Q: What does MS0 give for Ga2Al2BSb5 (R3m, #160)?
A: The density of states within about 0.2 eV of the Fermi energy is 0.029 states/eV per atom.

Q: What does PBEsol give for Fr2AsOF5 (I4mm)?
A: The elastic stiffness constant C44 is 5.87 GPa, the Hill-averaged Poisson ratio is 0.347, the longitudinal sound speed in the polycrystalline material is 2.114 km s⁻¹, the aggregate shear-wave velocity VS is 1.023 km s⁻¹ and the Debye temperature from elastic constants is 123.1 K.

In the lab, AlPO4 (P3221) shows a formation enthalpy of -1734 kJ/mol (298.15 K, HF solution calorimetry of Juza et al.).
Task: estimate the SevenNet-l3i5 (machine-learned potential) result for AlPO4 (Cmmm, #65).
Answer: ΔHf -2.3 eV per atom

Task: estimate the MACE-MPA-0 (machine-learned potential) result for Ti6Ga2O (Fm-3m, #225).
Answer: bulk modulus B0 153 GPa